Simulation summary

Formula & Symmetry & Case & Functional & Remark & Result & experiment \\
\hline
tetragonal ScOI & P4/nmm & - & r²SCAN, averaged at 300 K & - & mean hole mass 0.59 mₑ & - \\
monoclinic AlNaS$_{2}$ & C2/c & - & HSE06 hybrid DFT & - & theoretical least direct gap 4.37 eV & - \\
Li2TiTeO6 & Pnn2 & - & HSE06 hybrid DFT & - & theoretical least direct gap 4.33 eV; theoretical band gap with spin-orbit coupling 4.34 eV; density 4.56 g/cm³; energy above competing phases -8 meV/atom & band gap = 3.67 eV \\
BaAgHTe & P3m1 & - & HSE06 hybrid DFT & - & theoretical band gap 2.09 eV & - \\
tetragonal In$_{2}$PdMg$_{2}$ & P4/mmm & compare: mixture & GGA-PBEsol & - & band gap in PBEsol 0.00 eV & - \\
K2Sn2O3 & I213 & - & r2SCAN meta-GGA & - & volume 20.9 Å³/atom & K2Sn2O3 (R-3m): volume = 21.28 Å³/atom (diffraction) \\
orthorhombic Tl$_{5}$Hg$_{2}$Rh$_{2}$Pr & Amm2 & - & r²SCAN+rVV10 & 4f moments left out; the magnetic order is undecided & net moment 0.04 μB/atom & - \\
double perovskite CrFeBi$_{2}$O$_{6}$ & - & - & r2SCAN meta-GGA & - & density 8.46 g/cm³; energy above competing phases 24 meV/atom; cohesive energy 4.62 eV/atom & - \\
CsRaSb & Pnma & - & r²SCAN+rVV10 & - & bulk modulus 16 GPa & - \\
Cs2AgBr4 & I4/mmm & - & r²SCAN+rVV10 & - & theoretical band gap 0.00 eV & - \\
Li4Ca3(CO3)5 & R32 & - & r2SCAN meta-GGA & - & density 2.39 g/cm³; cohesive energy 5.66 eV/atom & - \\
Na2Li4S3 & I4/mmm & - & the Bethe-Salpeter equation (on r²SCAN's bands) & - & binding energy of the lowest singlet exciton by the Bethe-Salpeter equation 0.516 eV; height of the first bright exciton above the lowest singlet 0.000 meV; total oscillator strength of the first bright exciton 1.37 per nm³; height of the lowest singlet exciton above the lowest triplet 70.2 meV & - \\
Pb3Br4Cl10 & C2/m & - & r²SCAN+rVV10 & - & lowest optical vibration at Γ -14 cm⁻¹; highest vibration at Γ, with the longitudinal shift 311 cm⁻¹ & - \\
tetragonal InKSiTe$_{4}$ & I$\bar{4}$ & - & r2SCAN meta-GGA & - & density 4.34 g/cm³; energy above competing phases 17 meV/atom; cohesive energy 2.97 eV/atom & - \\
copper cobalt rhodium oxide (Cu$_{2}$CoRhO$_{4}$) & P-3m1, #164 & temperature: 300 & Boltzmann equation in r²SCAN & - & mean lattice thermal conductivity in r2SCAN at 300 K 65.0 W/(m K); lattice thermal conductivity in its worst direction at 300 K by the Boltzmann equation in r2SCAN 61.37 W/(m K); ratio of the best direction's lattice thermal conductivity to the worst's at 300 K by the Boltzmann equation in r2SCAN 1.09; mean width of the phonons, as a share of their frequency, at 300 K by the Boltzmann equation in r2SCAN 1.0 %; share of the lattice thermal conductivity that is tunnelling between modes at 300 K by the Boltzmann equation in r2SCAN 0.0 % & - \\
monoclinic Ga$_{3}$AsO$_{6}$ & Pm & - & r²SCAN+D4 & - & volume 12.4 Å³/atom & - \\
orthorhombic CrSeCl & Pmmn & - & r2SCAN meta-GGA & - & volume 22.6 Å³/atom & - \\
rhombohedral LuTlS$_{2}$ & R$\bar{3}$m & - & r2SCAN meta-GGA & - & hole mass in the heaviest direction 0.69 mₑ; holes' distance to the next band at their edge 1.00 eV; electrons' least distance to the next band, among the states near their edge 0.55 eV; holes' least distance to the next band, among the states near their edge 0.91 eV & - \\
NaCdAs & Pnma & - & a calculation of effective masses (r²SCAN on HSE06+D3's structure, without spin-orbit coupling) & - & mean hole mass 0.53 mₑ; density-of-states mass of the electrons 0.04 mₑ; electron mass in the lightest direction 0.04 mₑ; electron mass in the heaviest direction 0.05 mₑ; electrons' distance to the next band at their edge 0.45 eV; density-of-states mass of the holes 0.82 mₑ & - \\
SrZnSi & P63/mmc & - & GGA-PBEsol & - & phonon-limited resistivity at 300 K 56.9 μΩ cm & - \\
ScPtH3 & Cmcm & - & r2SCAN meta-GGA & - & volume 9.0 Å³/atom & - \\
orthorhombic MoSrO$_{2}$N & Pmma & - & r2SCAN meta-GGA & - & volume 12.5 Å³/atom & - \\
tetragonal Pt$_{4}$Mg$_{2}$Si & I4/mmm & - & r2SCAN meta-GGA & - & resistivity at 300 K of a square wire 8 nm wide in r2SCAN 18.2 μΩ cm & - \\
ThCuPO & P4/nmm & - & r2SCAN meta-GGA & - & energy of formation -2.18 eV/atom & - \\
hexagonal Ti$_{2}$CP & P6$_{3}$/mmc & - & anisotropic Eliashberg theory in PBEsol & - & superconducting temperature by anisotropic Eliashberg theory 8.9 K & - \\
orthorhombic Na$_{2}$HPO$_{4}$ & Pmn2$_{1}$ & - & a learned potential, on a structure that the potential relaxed and DFT didn't & - & volume by a learned potential, on a structure that it relaxed and DFT didn't 12.88 Å³ per atom; formation energy by a learned potential, on a structure that it relaxed and DFT didn't -2.255 eV per atom; energy above rivals by a learned potential, on a structure that it relaxed and DFT didn't 24 meV per atom & Na2HPO4 (P21/m): formation enthalpy = -1748.1 kJ/mol (298 K) \\
hexagonal Hg$_{3}$K$_{2}$Se & P$\bar{6}$2m & - & r2SCAN meta-GGA & - & energy of formation -0.55 eV/atom & - \\
monoclinic N$_{3}$H$_{20}$Si$_{4}$Cl$_{3}$ & P2 & gap: HSE06, wavelength: 589, thickness: 500 & r²SCAN+rVV10 with independent particles and HSE06's gap, at long wavelengths & - & long-wave refractive index by independent particles 1.83; long-wave birefringence by independent particles 0.229 & - \\
orthorhombic Cd$_{2}$Hg & Cmmm & - & r2SCAN meta-GGA & - & volume 23.0 Å³/atom & - \\
hexagonal Ba$_{3}$NaCl$_{7}$ & P6$_{3}$ & - & r²SCAN+rVV10 & - & static permittivity 7.5 & - \\
orthorhombic BaSiS$_{3}$ & Pnma & temperature: 300 & Boltzmann equation in PET-MAD, on a structure that the potential relaxed and DFT didn't & - & mean lattice thermal conductivity at 300 K by the Boltzmann equation in a learned potential 1.43 W/(m K); lattice thermal conductivity in its best direction at 300 K by the Boltzmann equation in a learned potential 2.28 W/(m K); lattice thermal conductivity in its worst direction at 300 K by the Boltzmann equation in a learned potential 0.89 W/(m K); ratio of the best direction's lattice thermal conductivity to the worst's at 300 K by the Boltzmann equation in a learned potential 2.55; mean lattice thermal conductivity with one isotope of each element at 300 K by the Boltzmann equation in a learned potential 1.45 W/(m K); mean width of the phonons, as a share of their frequency, at 300 K by the Boltzmann equation in a learned potential 3.6 % & - \\
tetragonal ReTaTi$_{2}$ & I4/mmm & - & anisotropic Eliashberg theory in PBEsol & - & superconducting temperature by anisotropic Eliashberg theory 7.3 K & - \\